Crystal; Symmetry; Method; Remark; ΔHf [eV atom⁻¹]; experimental value
In2GeSiO7; Cm; PBE+D3(BJ); doubtful: it includes the strain energy of another functional's geometry; -2.0; -
PbSi2CGe2; P3m1; r²SCAN; -; 0.4; -
copper chromium disulfide (CuCrS2); P-3m1; LDA; doubtful: it includes the strain energy of another functional's geometry; -0.5; -
Pb2TiZrO6; Pmm2; r²SCAN; doubtful: it includes the strain energy of another functional's geometry; -2.7; -
CrTiMoN3; P3m1; GGA-PBEsol; doubtful; -0.9; -
Hf4CN2; Cmme; PET-OMat-S (machine-learned potential); -; -1.4; -
LaCu2Si2; I4/mmm; r²SCAN; doubtful: it includes the strain energy of another functional's geometry; -0.6; -
rock-salt RbCl; Fm-3m; r²SCAN+rVV10; -; -2.3; formation enthalpy = -430.5 kJ/mol (298 K)
delta-hafnium dihydride; -; PET-OMat-S (machine-learned potential); -; -0.5; HfH2 (I4/mmm): formation enthalpy = -132 kJ/mol
W4S7Se; Cm; WC; doubtful: it includes the strain energy of another functional's geometry; -0.9; -
Ni3In4; I4/mmm; PET-OMat-S (machine-learned potential); -; 0.0; -
Nb3MoO6; R3; LDA; doubtful: it includes the strain energy of another functional's geometry; -2.5; -
InScB2S6; R-3; PET-OMat-S+D3(BJ) (machine-learned potential); -; -0.9; -
BiSbSe2Te; R3m; LDA; -; -0.2; -
Si3Ge2; R-3m; optB88-vdW; -; 0.6; -
Ni3Cu3Sn2; Pmm2; LDA; doubtful: it includes the strain energy of another functional's geometry; -0.1; -
Zn7S2Se5; R3m; SevenNet-l3i5 (machine-learned potential); -; -0.7; -
Ge2Sn5C5; Cm; GGA-PBE; -; 0.8; -
TiCu; P-6m2; r²SCAN; doubtful: it includes the strain energy of another functional's geometry; 0.2; TiCu (P4/nmm): formation enthalpy = -19.2 kJ/mol (powder, high-temperature calorimetry)
AlBN2; P3m1; GGA-PBEsol; doubtful: it includes the strain energy of another functional's geometry; -0.5; -
W2S3Te; Imm2; LDA; -; -0.8; -
Ni8In2Se; P4/mmm; LDA; -; -0.1; -
HfZrN2; P-6m2; PET-OMat-S (machine-learned potential); -; -1.8; -
InBNP; P3m1; rev-vdW-DF2; -; 0.2; -
ScTaGa2As2; F222; GGA-PBE; doubtful: it includes the strain energy of another functional's geometry; -0.4; -
YCoGe5; P4/mmm; GGA-PBEsol; doubtful: it includes the strain energy of another functional's geometry; -0.3; -
Li2MgBi; P4/mmm; GGA-PBE; -; -0.4; -
CdZnPbGeO6; R3; GGA-PBE; doubtful: it includes the strain energy of another functional's geometry; -1.2; -
In5P2As3; C2; r²SCAN; -; -0.4; -
Sb2ClBr5; Amm2; PBE+D3(BJ); -; -0.8; -
Hf2Ti2NbN5; I4mm; GGA-PBEsol; -; -1.8; -
Ti3NbSi8; Cm; PET-MAD-S 1.6 (machine-learned potential); -; -0.5; -